First-principles data

## ordered Mg0.5Zn0.5O in R-3m
PBEsol results
bulk modulus: 173 GPa

## ZnO, 12 GPa
PBEsol results
bulk modulus: 199 GPa
experiment: ZnO (wurtzite, P63mc) at ambient pressure: bulk modulus = 144 GPa (Voigt average from measured single-crystal stiffnesses)

## wurtzite ZnS in P63mc, biaxial ε_∥ = -2%, (0001) plane
PBEsol results
bulk modulus: 88 GPa
experiment: unstrained ZnS (P63mc): bulk modulus = 76 GPa (single crystal)

## β-HGaO2 in Pmn21
PBEsol results
bulk modulus: 163 GPa

## NbWMo2 in Fm-3m
r²SCAN results
bulk modulus: 262 GPa

## rutile GeO2 in P42/mnm, biaxial ε_∥ = +4.5%, (100) plane
PBEsol results
bulk modulus: 186 GPa
experiment: unstrained GeO2 (P42/mnm): bulk modulus = 259 GPa (single crystal, ultrasonics)

## MgCd3Te4 in P-43m
PBEsol results
bulk modulus: 40 GPa

## rock-salt CaSe in Fm-3m, +3% uniaxial strain along [001]
PBEsol results
bulk modulus: 48 GPa
experiment: unstrained CaSe (Fm-3m): bulk modulus = 51 GPa